hexagonal RbVI$_3$ (P6$_3$cm)
functional: r²SCAN+U+rVV10
largest spin moment within a sphere: 2.66 μB
mean spin splitting in the top 1 eV of filled states: 0.002 eV
mean spin splitting in the bottom 1 eV of empty states: 0.005 eV
best other order less best altermagnet: 0.2 meV per magnetic atom
lab value: ordered moment = 1.44 μB (for V, neutron diffraction)

tetragonal Zn$_5$Ga$_4$ (I4/mmm)
functional: r2SCAN
absorption of a small sphere in water (400 to 700 nm): 4.1 μm²/μm³
absorption of a small sphere in water (700 to 1350 nm): 1.2 μm²/μm³

rhombohedral Ag$_2$SnSe$_2$ (R-3m)
functional: r2SCAN
interband ε2 (3 eV): 21
interband ε2 (5 eV): 6.5

CuS (P63mc)
functional: r2SCAN
interband ε2 (3 eV): 2.1
interband ε2 (5 eV): 1.6

orthorhombic Ti$_2$MnCo$_3$ (Cmmm)
functional: r2SCAN
quadrupole coupling size (Mn): 4.88 MHz
highest NQR line (Mn): 1.35 MHz

tetragonal Sc$_3$MnPt$_4$ (P4/mmm)
functional: r2SCAN
energy of formation: -1.2 eV per atom

monoclinic MgSnGeO$_5$ (C2/c)
functional: r2SCAN
mean Bader basin volume (Mg): 5.7 Å³
mean Bader basin volume (Sn): 9.7 Å³
mean Bader basin volume (Ge): 7.7 Å³
mean Bader basin volume (O): 14.4 Å³

C12H12Cl2CuN8O8 (C2/m)
functional: r²SCAN+rVV10
site moments (Cu): 0.67 μB

orthorhombic Ba$_2$InAsSe$_5$ (Cmc2$_1$)
functional: r²SCAN+rVV10 shifted to the HSE06 gap
refractive index at long wavelengths: 2.82
electronic permittivity: 7.93
refractive index at 589 nm: 3.31
birefringence at long wavelengths: 0.389
birefringence at 589 nm: 0.769
onset of direct absorption at 1 per μm: 2.19 eV

monoclinic Na$_3$TmY$_2$S$_6$ (C2/m)
functional: r2SCAN
mean electron mass: 0.57 electron masses

tetragonal YbCr$_2$Si$_2$ (I4/mmm)
functional: r2SCAN
magnetisation: 0.044 T
spin polarisation at Fermi level: -61 %

tetragonal Ca$_2$Au$_3$ZnSn$_4$ (P-4m2)
functional: r2SCAN
colour CIELAB (L*): 78
colour CIELAB (a*): -1
colour CIELAB (b*): -1
colour CIELAB (C*): 2